Simulation summary

1. Fr2ScInCl6 in Fm-3m, No. 225: HSE06 volume 34.6 Å³ per atom
2. Th2Ge in I4/mcm: r2SCAN volume 28.0 Å³ per atom
3. Ta3MoW2Al2 in I4mm, No. 107: PBEsol volume 16.2 Å³ per atom
4. CdHgSSe in Pmn2_1, No. 31: LDA volume 26.1 Å³ per atom
5. Cs2AuCuSeS in P1: PET-OMAD-S (machine-learned potential) volume 35.3 Å³ per atom
6. ScTiIrNi in F-43m, No. 216: PBEsol volume 14.8 Å³ per atom
7. Fe5Co3B8 in Cm, No. 8: PBEsol volume 7.7 Å³ per atom
8. SrMgZn2F8 in Cmmm, No. 65: HSE06 volume 13.2 Å³ per atom
9. rock-salt ZnO in Fm-3m, No. 225: MACE-MPA-0 (machine-learned potential) volume 10.2 Å³ per atom [experiment: ZnO (P63mc): volume = 11.90 Å³/atom (293 K, diffraction)]
10. ScNbP in Pnma, No. 62: PBEsol volume 16.6 Å³ per atom
11. BaCa2MgSn2O8 in P-3, No. 147: optPBE-vdW volume 15.0 Å³ per atom
12. InGa4P2As3 in I-4m2: PET-OMat-S (machine-learned potential) volume 23.7 Å³ per atom
13. Sr2MgSb2 in Cmc21: PET-MAD-S 1.6+D3(BJ) (machine-learned potential) volume 33.3 Å³ per atom
14. CaScTaIr2 in I-4m2, No. 119: r2SCAN+rVV10 volume 20.7 Å³ per atom
15. V3Mo3Al in P-1, No. 2: r2SCAN volume 14.5 Å³ per atom
16. MgGaAlS3Se in Cm, No. 8: MACE-MPA-0 (machine-learned potential) volume 23.6 Å³ per atom
17. CoCu3Al6 in P3m1: r2SCAN volume 14.2 Å³ per atom
18. Ag2CdGeSe2Te2 in Fmm2, No. 42: r2SCAN volume 29.3 Å³ per atom
19. CaMgBi2 in P4/nmm: PBEsol volume 28.7 Å³ per atom
20. BaSbAs in P3m1, No. 156: PET-OMAD-S (machine-learned potential) (remark: doubtful) volume 31.2 Å³ per atom
21. Ca3W2N6 in I4/mmm: PBEsol volume 13.3 Å³ per atom
22. Fr2ZnCdAs2 in Amm2, No. 38: HSE06 volume 34.5 Å³ per atom
23. CrIr4Rh2Pd in P-4m2, No. 115: PET-OMat-S (machine-learned potential) volume 14.1 Å³ per atom
24. ordered Hf1.5Zr1.5O in P1, No. 1: PBEsol volume 17.0 Å³ per atom